DFT results

1. rutile GeO2 (P42/mnm): hybrid DFT (HSE06) calculated band gap 3.82 eV [measured: band gap 4.68 eV (rutile)]
2. Ag₂BaSiS₄ (I222), with the lattice vectors of BaAg₂SiSe₄: SevenNet-0 (machine-learned potential) lowest optical phonon at the zone centre (negative if imaginary) 25.87 cm⁻¹
3. Ta7Mo (Cmmm): LDA (VWN) density of states within about 0.2 eV of the Fermi level 1.196 states/eV per atom
4. vacancy-ordered double perovskite rubidium hexachlorostannate (Fm-3m), +2% uniaxial deformation along [001]: RS-DDH calculated band gap 5.46 eV [measured: unstrained Rb2SnCl6 (Fm-3m): optical gap 4.42 eV (powder, diffuse reflectance)]
5. zirconium niobium carbide Zr₂Nb₄C₃ (P-3m1): PET-OMAD-S (machine-learned potential) volume 14.7 Å³ per atom
6. barium strontium gallium oxide BaSrGa₄O₈ (P-31m): DFT (r2SCAN) mean electron effective mass 0.36 electron masses
7. TaLaN₂S (P4mm): DFT (r2SCAN) lowest optical phonon at the zone centre (negative if imaginary) 104.3 cm⁻¹, mean lattice thermal conductivity at 300 K 14.29 W/(m K), lattice thermal conductivity across the c axis at 300 K 18.09 W/(m K), lattice thermal conductivity along the c axis at 300 K 6.671 W/(m K), mean lattice thermal conductivity at 300 K with a single isotope of each element 14.32 W/(m K)
8. Hf2CN (Pmma): rev-vdW-DF2 volume 12.0 Å³ per atom
9. τ-MnAl (P4/mmm), -1% uniaxial strain along [100]: HISS calculated band gap 0.00 eV
10. SrMgZn2Ga2 (P-3m1): DFT-PBEsol formation energy -0.31 eV per atom
11. NaKSbH (P3m1): DFT (LDA) hole mass (harmonic mean over directions) 0.645 m_e
12. intermetallic ScTiRu (P-62m): DFT (r2SCAN) density 6.043 g/cm³, mean distance to the nearest neighbour 2.600 Å, lattice constant a 6.518 Å, lattice constant c 4.345 Å, mean distance from the Ru site to its first shell of neighbours 2.633 Å
13. calcium tin oxide Ca₆SnO₈ (Fm-3m), pressure: 1.5 GPa: TPSSh calculated band gap 4.51 eV
14. LaRhP (I41md), -1.6% uniaxial strain along [110]: DFT (r2SCAN) mean transverse strain 0.525 %
15. intermetallic RuAl₅ (Pmmm): DFT-PBEsol density of states within about 0.2 eV of the Fermi level 0.402 states/eV per atom, Drude plasma energy (mean over directions) 6.677 eV, resistivity times mean free path, ρλ (mean over directions) 9.711 10⁻¹⁶ Ω m²
16. lanthanum zirconium nickel germanide LaZrNi₂Ge₂ (P-3m1): DFT (LDA) formation energy -0.82 eV per atom
17. Ba2CN2Cl2 (C2/m), on the lattice of Sr2CN2Cl2: TPSSh calculated smallest direct gap 5.230 eV
18. intermetallic SrRhGa₆ (P4/mmm): DFT-PBEsol formation energy -0.47 eV per atom
19. In2Ga3BP6 (Pmm2): DFT-PBEsol lowest optical phonon at the zone centre (negative if imaginary) 48.44 cm⁻¹
20. InB₄Sb₅ (Imm2): hybrid DFT (HSE06) calculated band gap 0.00 eV
21. InYOSe₂ (P4/nmm): DFT (r2SCAN) density 5.908 g/cm³, mean distance to the nearest neighbour 2.459 Å, lattice constant a 3.967 Å, lattice constant c 13.49 Å, mean distance from the Y site to its 4 nearest neighbours 2.263 Å
22. RbHI₂ (I4/mcm): PBEsol+D3(BJ) mean electron effective mass 0.72 electron masses
23. intermetallic Cu₂Au₂Ag (C2/c): DFT-PBEsol volume 14.8 Å³ per atom
24. intermetallic TiZnGa (P-6m2): SevenNet-l3i5 (machine-learned potential) volume 15.6 Å³ per atom
25. intermetallic Lu₃LiAl₂ (P4/mmm): PET-MAD-S 1.6 (machine-learned potential) bulk modulus 54 GPa
26. Zr₄PN₃ (Pm-3m): PET-OMAD-S (machine-learned potential) volume 13.5 Å³ per atom
27. intermetallic ZrRh₂Zn (Fm-3m): DFT (r2SCAN) density of states within about 0.2 eV of the Fermi level 0.212 states/eV per atom, mean Fermi velocity 4.831 10⁵ m/s, Drude plasma energy (mean over directions) 2.997 eV, resistivity times mean free path, ρλ (mean over directions) 32.34 10⁻¹⁶ Ω m²
28. CaGaGeH (P3m1): hybrid DFT (HSE06) calculated band gap 0.96 eV
29. intermetallic Pt₂CuGa₂ (P-3m1): TM (remark: doubtful: the cell isn't fully relaxed) volume 15.6 Å³ per atom
30. hafnium molybdenum germanide HfMoGe (Pnma), +0.5% uniaxial deformation along [010]: DFT (r2SCAN) lowest optical phonon at the zone centre (negative if imaginary) 85.68 cm⁻¹
31. CsPbInCl6 (P312): AM05 calculated smallest direct gap 3.584 eV
32. TaHf₃S₆TeSe (Cm): MN12-SX calculated band gap 0.00 eV